Computed values

With DFT (r2SCAN), we obtain for a (105) slab of tantalum germanide (Ta2Ge) (space group I4/mmm, tetragonal) a WF of 4.3 eV.

With r2SCAN+rVV10, we obtain for chalcopyrite MgSnAs2 (space group I-42d, tetragonal) a B0 of 55 GPa.

With r2SCAN+rVV10, against HSE06's band edges, we obtain for Mn on Sn's site in Ag2CdSnSe2S2 (space group C2) a donor transition level below the conduction band minimum of 0.73 eV, an acceptor CTL w.r.t. VBM of 0.69 eV, a deepest defect level measured from the nearest band edge of 0.33 eV, a defect emission peak energy of 0.60 eV and a classical capture barrier of 0.95 eV.

With HSEsol, we obtain for La15Mo8SbO48 (space group Cm, monoclinic) an E_form of -2.9 eV per atom.

Calculations on the Li-Cu-Sn compound Li2CuSn (space group F-43m, cubic) with r2SCAN+rVV10 yield a V/N of 15 Å³ per atom. When Li2CuSn (F-43m) is measured, the volume is 15.49 Å³/atom (diffraction).

Calculations on BaSr2V2O8 (space group R-3m) with r2SCAN+U yield a V/N of 15 Å³ per atom.

With r2SCAN+U, we obtain for manganese tin oxide (Mn2Sn3O8) (space group P63mc, hexagonal) a max. atomic moment of 4.21 μ_B, a magnetization of 0.00 T and a min(E_non-FM) − EFM of -9 meV per magnetic atom.

With hybrid DFT (HSE06), we obtain for calcium molybdenum oxide (CaMo2O4) (space group I-4m2, tetragonal) a max. atomic moment of 1.45 μ_B and a magnetization of 0.00 T.

Calculations on a (301) slab of Cu-Sn compound Cu8Sn (space group I4/mmm, tetragonal) with DFT (r2SCAN) yield a surface formation energy of 1.2 J/m^2.

Calculations on the (001) surface of W15MnB16 (space group C2) with DFT (r2SCAN) yield a surface formation energy of 2.8 J/m^2.

Calculations on L12 ScAl3 (spin polarisation off) with DFT (r2SCAN) yield a ρ_calc of 3.06 g/cc, an atomization energy per atom of 4.18 eV per atom and a DOS(EF) of 0.297 per eV per atom. In experiments on ScAl3 (Pm-3m), the density is 3.032 g/cm³ (X-ray density).

With r2SCAN+rVV10, we obtain for Bi7VSb24Se48 (space group Cm, monoclinic) a ρ_calc of 6.04 g/cc, a decomposition energy ΔEd (compound minus competing phases) of 37 meV per atom and an atomization energy per atom of 3.05 eV per atom.

With DFT (r2SCAN), we obtain for tantalum platinum germanide (Ta18PtGe11) (space group C2, monoclinic) a total magnetic moment per atom of 0.0 μB per atom.

With HSE06 (on a learned potential's structures, which DFT didn't relax again where its forces were small, with any size correction from that potential's own relaxations, and in HSE06's lattice), we obtain for thortveitite (Sc2Si2O7) a HSE06 migration barrier of interstitial H along the lowest-energy path of 0.935 eV.

With RPA, on RPBE's structures, we obtain for a (010) slab of molybdenum iridium platinum boride (Mo2Ir2PtB5) (space group Amm2, orthorhombic) (sites: 2) a ΔE_ads of CO at the RPA level of -2.20 eV.

Calculations on the (011) surface of HfZrO (space group P21/c) with RPBE yield an Ead of N using RPBE of -2.87 eV.

Calculations on magnesium cadmium telluride (MgCd2Te3) (space group Cc, monoclinic) with hybrid DFT (HSE06) yield a theoretical band gap of 2.1 eV.

With r2SCAN+rVV10, we obtain for orthorhombic YCoO3 a total magnetic moment per atom of 0.0 μB per atom.

With G0W0@r2SCAN (with r2SCAN's spin-orbit coupling added), we obtain for Cd5Te4Se (space group P3m1) a theoretical minimum direct band gap (G0W0+SOC) of 1.10 eV and a theoretical difference between the direct and fundamental band gaps (G0W0+SOC) of 0.00 eV.

Calculations on the Zr-Tc-In compound Zr2TcIn (space group Fm-3m, cubic) with DFT (r2SCAN) yield a surface energy weighted by Wulff facet area fractions of 1.50 J/m^2, a degree of flatness of the equilibrium particle shape of 1, a Wulff shape elongation of 1, a Wulff shape sphericity Ψ of 0.95 and an E_form (5 nm NP) of -0.070 eV per atom.

Calculations on Sc2PCl2 (space group P-3m1, trigonal) with DFT (r2SCAN) yield an E_form of -2.1 eV per atom.

Calculations on the (311) surface of Ta2NiSi2 (space group C2/m) (no spin) with DFT (r2SCAN) yield a surface formation energy of 2.5 J/m^2.

Calculations on Li2SiO3 (space group Cmc21, orthorhombic) with hybrid DFT (HSE06) yield a theoretical Eg^dir of 7.49 eV.

With r2SCAN+rVV10, we obtain for barite-type KClO4 an E_form of -0.8 eV per atom. In experiments on it, the formation enthalpy is -432.75 kJ/mol (298 K).